{"formula": "silver gold gallium fluoride Ag₂AuGaF₆", "sg": "C2/m", "case": "(0 1 0)-oriented surface, 4.3 Å film", "xc": "HISS", "EA [eV]": 3.54}
{"formula": "Ti₅Co₆Ni intermetallic", "sg": "C2/m", "case": "Co_{Ti}⁰ defect (site 1 of 3), 24-atom cell, from the pure elements", "xc": "HSE", "remark": "doubtful: it includes the strain energy of another functional's geometry", "formation energy E_f [eV]": -5.83}
{"formula": "Sc4AgZn5", "sg": "P4/mmm", "case": "(110) surface, 6.9 Å film", "xc": "GGA-PBEsol", "surface energy per unit area [J/m²]": 1.34}
{"formula": "AuCoS2", "sg": "P2/c", "case": "(010) surface, 9.9 Å film", "xc": "MACE-MPA-0 (machine-learned potential)", "surface energy per unit area [J/m²]": 0.52}
{"formula": "anti-CdI2-type tantalum hemicarbide", "case": "Cl_{C} defect, 25% Cl", "xc": "r²SCAN", "a [Å]": 3.190, "c lattice constant [Å]": 4.952, "mean dopant-site bond length (CN = 6) [Å]": 2.357, "volumetric strain based on volume per atom [%]": 5.351}
{"formula": "Ca₃BSbO₃", "sg": "P6₃/mmc", "case": "P_{O} defect, 1 in 18", "xc": "GGA-PBEsol", "total magnetization of the cell [μB]": 0.959, "maximum local spin moment [μB]": 0.120}
{"formula": "TiV₄Pt₅ intermetallic", "sg": "P4/mmm", "case": "(1 1 0)-oriented surface, 5.7 Å film", "xc": "r²SCAN", "remark": "doubtful", "density of states N(E) averaged over approximately EF ± 0.2 eV [states/eV per atom]": 1.098, "spin polarization around the Fermi energy [%]": 25.91}
{"formula": "TiV₇ intermetallic", "sg": "R3̄m", "case": "Ta_{Ti} defect, 1 in 4", "xc": "PET-OMAD-S (machine-learned potential)", "energy of substitution [eV]": -0.05}
{"formula": "BaLiCdGa₂ intermetallic", "sg": "C2", "xc": "r²SCAN+D4", "density of states N(E) averaged over approximately EF ± 0.4 eV [states/eV per atom]": 0.546}
{"formula": "zirconium vanadium telluride Zr₂VTe₆", "case": "Vac_{Te}⁰ defect (next to 2 V and 1 Zr) in a sheet, 27-atom cell", "xc": "r²SCAN", "remark": "doubtful", "total magnetization of the cell [μB]": 6.145}
{"formula": "Mg5LaY2", "sg": "Fmmm", "xc": "GGA-PBEsol", "cell volume per atom [Å³ per atom]": 26.2}
{"formula": "TeSe₂", "sg": "C2/m", "case": "2D sheet, 3 layers", "xc": "LDA", "electron effective mass [m₀]": 0.20}
{"formula": "WPd₁₂In₃ intermetallic", "sg": "P4/mmm", "case": "V_{Pd}⁰ defect (site 5 of 5), 32-atom cell, from the pure elements", "xc": "rev-vdW-DF2", "remark": "doubtful: it includes the strain energy of another functional's geometry", "formation energy E_f [eV]": 1.16}
{"formula": "lanthanum palladium zinc germanide LaPdZnGe₂", "sg": "I4̄m2", "case": "(1 0 0)-oriented surface, 4.2 Å film", "xc": "HSE", "density of states N(E) averaged over approximately EF ± 0.2 eV [states/eV per atom]": 0.270}
{"formula": "cobalt chromium selenide CoCr₂Se₄", "sg": "C2/m", "case": "(0 0 1)-oriented surface, 5.4 Å film", "xc": "PET-OMat-S (machine-learned potential)", "remark": "doubtful: the cells may differ in a second way, such as a distortion that only some of them made, so their differences needn't come from the stated change", "surface energy per unit area [J/m²]": 0.75}
{"formula": "BiAt", "sg": "C2/m", "case": "Sb_{Bi} defect (3-fold site), 1 in 12", "xc": "r²SCAN+D4", "energy of substitution [eV]": 0.05}
{"formula": "TaGeSb", "sg": "P4/nmm", "case": "(100) surface, 7.4 Å film", "xc": "r²SCAN", "nearest-neighbor distance averaged over all atoms [Å]": 2.706, "extent of the slab's atomic coordinates along the surface normal [Å]": 5.700, "closest atom–atom distance [Å]": 2.576}
{"formula": "Mo2GaC", "case": "(10-10) film, about 8 Å thick, with Sn for the outermost Ga", "xc": "r²SCAN", "density of states N(E) averaged over approximately EF ± 0.2 eV [states/eV per atom]": 0.616}
{"formula": "Lu2O3", "sg": "R-3c", "xc": "MACE-MPA-0 (machine-learned potential)", "formation energy from the elements [eV per atom]": -3.83, "lab value": "Lu2O3 (cubic, Ia-3): formation enthalpy = -1878.2 kJ/mol (298 K)"}
{"formula": "CoPtNi₃Al₃ intermetallic", "sg": "Pm", "case": "V_{Al}⁰ defect (site 2 of 3), 24-atom cell", "xc": "AM05", "density of states N(E) averaged over approximately EF ± 0.4 eV [states/eV per atom]": 0.742}
{"formula": "ZrIrCuAl", "sg": "F-43m", "case": "(110) surface, 8.9 Å film", "xc": "WC", "calculated bandgap [eV]": 0.00}
{"formula": "CrPt₅ intermetallic", "sg": "Amm2", "case": "Mn_{Cr} defect, 1 in 6", "xc": "PET-OMat-S (machine-learned potential)", "energy of substitution [eV]": -0.44}
{"formula": "lanthanum yttrium scandium oxide La₂YScO₆", "sg": "R3", "case": "Sr_{La} defect (site 2 of 2), 1 in 6", "xc": "MACE-MPA-0+D3(BJ) (machine-learned potential)", "energy of substitution [eV]": 2.27}
{"formula": "Zr2Rh3Si", "sg": "R-3m", "case": "neutral Rh-on-Si antisite, 24-atom cell", "xc": "r²SCAN", "mean radial displacement of the defect's first coordination shell (positive outward) [Å]": 0.099, "largest displacement magnitude among host-lattice atoms [Å]": 0.308}
{"formula": "Mg4NiAu2", "sg": "R-3m", "xc": "PET-OMat-S (machine-learned potential)", "lowest q = 0 optical phonon frequency ν_opt (minus sign if imaginary) [cm⁻¹]": 53.70}
{"formula": "NaAsS₂", "sg": "C2/c", "xc": "PET-OMat-S (machine-learned potential)", "cell volume per atom [Å³ per atom]": 23.4, "lab value": "NaAsS2 (P21/c): volume = 23.00 Å³/atom (diffraction)"}
{"formula": "Sr₃Pd intermetallic", "sg": "Cmcm", "case": "Ba_{Sr} defect (14-fold site), 1 in 18", "xc": "optB88-vdW", "density of states N(E) averaged over approximately EF ± 0.4 eV [states/eV per atom]": 0.671}
{"formula": "(112̄0)-oriented NbCrCN surface", "sg": "R3m", "case": "4.6 Å film", "xc": "HSE", "magnetic moment [μ_B/atom]": 0.53}
{"formula": "ordered Mg₀.₅Cd₀.₂₅Hg₀.₂₅Te", "sg": "I4̄", "xc": "r²SCAN", "a [Å]": 6.503, "c lattice constant [Å]": 13.06, "crystal density [g/cm^3]": 5.243, "nearest-neighbor distance averaged over all atoms [Å]": 2.806, "average bond length from Te to its 4 closest atoms [Å]": 2.820}
{"formula": "KNbO3", "sg": "Amm2", "xc": "GLLB-SC", "calculated bandgap [eV]": 4.43}
{"formula": "strontium iron oxide Sr₂FeO₃", "sg": "Immm", "case": "V_{Fe}⁰ defect, 30-atom cell", "xc": "GGA-PBEsol", "remark": "doubtful: the cell isn't fully relaxed", "density of states N(E) averaged over approximately EF ± 0.4 eV [states/eV per atom]": 0.278, "spin polarization around the Fermi energy [%]": -64.78, "total magnetization of the cell [μB]": 11.24, "maximum local spin moment [μB]": 2.337}
{"formula": "chalcopyrite copper indium sulfide", "sg": "I4̄2d", "case": "Nb_{In} defect, 1 in 8", "xc": "GGA-PBEsol", "total magnetization of the cell [μB]": 1.921, "maximum local spin moment [μB]": 1.013}